Ca2BiSbO6 in R-3, As-on-Sb substitution, 1 out of 4 by HSE06 (remark: doubtful: it includes the strain energy of another functional's geometry) → energy of substitution 1.1 eV
NbCo4Cu in F-43m, neutral Cu vacancy, 24-atom cell by HSE06 (remark: doubtful) → net spin magnetic moment per cell 23.87 μB
Ti5Mn4Co in P4/mmm, (110) surface, 8.3 Å film by SevenNet-l3i5 (machine-learned potential) → surface energy γ 1.9 J/m^2
TiGeO4 in P2_12_12, Ga-on-Ge substitution, 1 out of 8 by r²SCAN+D3(BJ)+SOC → energy of substitution 1.4 eV
ilmenite NiTiO3 in R-3, Mn substituting for Ti, 25% Mn by HSE06 (remark: not the ground state; doubtful) → maximum atom-resolved spin moment 2.805 μB
thortveitite-type Sc2Ge2O7, Ru-on-Ge substitution, 1 out of 6 by r²SCAN+D3(BJ)-ATM → calculated HOMO-LUMO gap 1.286 eV
Cu2MoSe4, two-dimensional (2D) nanosheet by HSE12s → ionization potential (IP) 6.0 eV
GeBiSbTe4 in C2/m, two-dimensional (2D) nanosheet, 2-layer by rev-vdW-DF2 → directionally averaged hole effective mass (harmonic mean) 0.264 mₑ
infinite-layer SrCuO2 in P4/mmm, Bi-on-Cu substitution, 1 out of 8 by PBEsol (remark: doubtful: the average over energy may be far from the value at the Fermi level itself, and can even change the other way) → density of electronic states g(E) within roughly 0.4 eV on either side of the Fermi level 0.167 states/eV per atom
TiVGe (001) in I4/mmm, 20.8 Å thin film by r²SCAN → mean NN distance 2.566 Å, vertical distance between the film's topmost and bottommost nuclei 18.19 Å, shortest nearest-neighbor distance 2.541 Å
IrNiSi (110) in F-43m, 3.8 Å thin film by HSE06 (remark: doubtful: it includes the strain energy of another functional's geometry) → surface energy γ 2.3 J/m^2
W2TiSiC4 in P3m1, Ge substituting for C (next to 4 W), 1 in 16 by PBEsol (remark: doubtful: the average over energy may be far from the value at the Fermi level itself, and can even change the other way) → density of electronic states g(E) within roughly 0.4 eV on either side of the Fermi level 0.486 states/eV per atom
InSbGeTe4 in R3m, neutral Ge vacancy defect, 28-atom simulation cell by r²SCAN+rVV10 → average outward breathing displacement of the defect's nearest neighbours -0.035 Å, maximum host-atom displacement 0.356 Å
ZrCuGa in F-43m, (110) surface, 8.4 Å film by PBEsol → surface energy γ 2.1 J/m^2
Mg2RhAl4Ge2 in C2/m, neutral Ge vacancy defect, vs. pure elements, 36 atoms/cell by PBEsol → defect formation energy 1.7 eV
BaPtZn in P6_3/mmc, Al-on-Zn substitution, doped with 6.25% aluminum by r²SCAN → density of electronic states g(E) within roughly 0.4 eV on either side of the Fermi level 0.418 states/eV per atom
Li4SnO4 in Cmcm by MACE-MPA-0 (machine-learned potential) → arithmetic mean of the Voigt and Reuss shear moduli 41.71 GPa, polycrystalline Young's modulus (Hill) 106.3 GPa, highest phonon frequency at q = 0 for the cell used in the calculation 632.6 cm^-1, Poisson's ratio from the Hill-averaged bulk and shear moduli 0.275, aggregate compressional wave velocity VP 6.173 km/s, transverse sound velocity vt of the polycrystalline aggregate 3.440 km/s
Al2B2N3As in Cm by BLYP → density of electronic states g(E) within roughly 0.2 eV on either side of the Fermi level 0.114 states/eV per atom
WPd4 in I4/m, (001) surface, 9.6 Å film by MS1 → E_vac − EF 4.9 eV
CuGaS2 in Fdd2 by r²SCAN → c-axis length 10.51 Å, mass density 4.408 g cm⁻³, mean NN distance 2.293 Å; vs expt.: CuGaS2 (gallite, I-42d): density 4.35 g/cm³ (calculated from X-ray cell)
Ta2Nb2CN in P3m1, (11-20) surface, 4.7 Å film by r²SCAN+rVV10 → E_vac − EF 3.6 eV
AgGaS2 in Pmn2_1 by vdW-DF3-opt1 → density of electronic states g(E) within roughly 0.2 eV on either side of the Fermi level 0.041 states/eV per atom
NbMo3 in Fm-3m by r²SCAN+D3(BJ)-ATM → calculated electronic band gap 0.0 eV
Ag2Cu3Al8 in Cmmm by r²SCAN → lattice parameter a 8.298 Å, unit cell dimension b 12.12 Å, c-axis length 4.157 Å
V3S4 in P6_3/m by HSE06 (remark: doubtful: it includes the strain energy of another functional's geometry) → enthalpy of formation -1.2 eV atom⁻¹
Nb5Te4 in I4/m by r²SCAN → cell volume per atom 22 Å³ per atom; vs expt.: volume 21.63 Å³/atom (diffraction)
CdHg3O4 in Pm by rev-vdW-DF2 → enthalpy of formation -0.6 eV atom⁻¹
In4N3As in P3m1, (11-20) surface, 3.7 Å film by r²SCAN+D3(BJ)-ATM → electron affinity 3.9 eV
Mo4S6TeSe in P1 by HSE06+D3 → calculated electronic band gap 1.4 eV
Heusler YAg2In (110), 9.7 Å thin film by HISS → calculated electronic band gap 0.0 eV
La6Al2O in Fm-3m by r²SCAN+D3(BJ) → density of electronic states g(E) within roughly 0.4 eV on either side of the Fermi level 0.964 states/eV per atom
Mg3Sc6O in R-3m, neutral Sc vacancy defect (site 2 of 2), vs. pure elements, 40 atoms/cell by MACE-MPA-0 (machine-learned potential) → defect formation energy 1.2 eV